Simulation summary

We ran PBEsol on KIn₂Cl₃ (Immm) and found that its orientationally averaged effective hole mass (harmonic average) is 0.602 mₑ. We ran r2SCAN on ordered In₀.₅GaAl₀.₅O₃ (R3) and found that its ΔHf is -2.32 eV/atom. We ran GFN1-xTB (tight binding) on PbGeSi14 (P-42m) and found that its C44 is 47.99 GPa. When ordered PbTe₀.₇₅S₀.₂₅ (Cmmm) is calculated with PBE, the ΔHf is -0.23 eV/atom. We ran PBE on TiSiC₂ (P3m1) (ordered, space group P3m1, 38% unlike pairs) and found that its theoretical E_gap is 0.55 eV. We ran LDA+SOC on GaAl₂P₃ (Cmc2₁) (ordered, space group Cmc21, 33% unlike pairs) and found that its theoretical minimum direct band gap is 1.634 eV. When Sr2TiZrSe6 (P4/mmm) is calculated with LDA, the near-Fermi-level density of states (DOS, window half-width ≈ 0.2 eV) is 0.272 states/eV per atom. We ran PBE on ZrNbSi2O8 (P1) and found that its mass per unit volume is 2.195 g/cc, its mean nearest-neighbour distance is 1.700 Å, its cell length a is 5.844 Å, its unit-cell parameter b is 5.844 Å, its unit-cell parameter c is 9.411 Å and its avg. NN distance at the Nb site (4 neighbors) is 1.911 Å. We ran MACE-MPA-0 (machine-learned potential) on CsCuH₄SO₅ (Cm) and found that its lowest ω_opt(Γ) (< 0 if imaginary) is -68.35 cm-1. When KNaNiF₄ (Fmm2) is calculated with r2SCAN, the d_max from K to its first coordination shell is 2.797 Å. We ran HSE06 on Cu2PbGeS4 (I-4) (+1.2% biaxial strain in the (001) plane) and found that its theoretical minimum direct band gap is 2.031 eV. As measured, unstrained Cu2PbGeS4 (P31) has a smallest direct gap of 1.78 eV (powder, diffuse reflectance). We ran AM05 on Mn₂PdZn (P4/mmm) (remark: not the ground state) and found that its near-Fermi-level density of states (DOS, window half-width ≈ 0.2 eV) is 0.655 states/eV per atom, its average vF is 4.144 10⁵ m/s, its electron spin polarization in an energy window around EF is -42.92 % and its maximum spin magnetic moment on a single atom is 3.599 μB.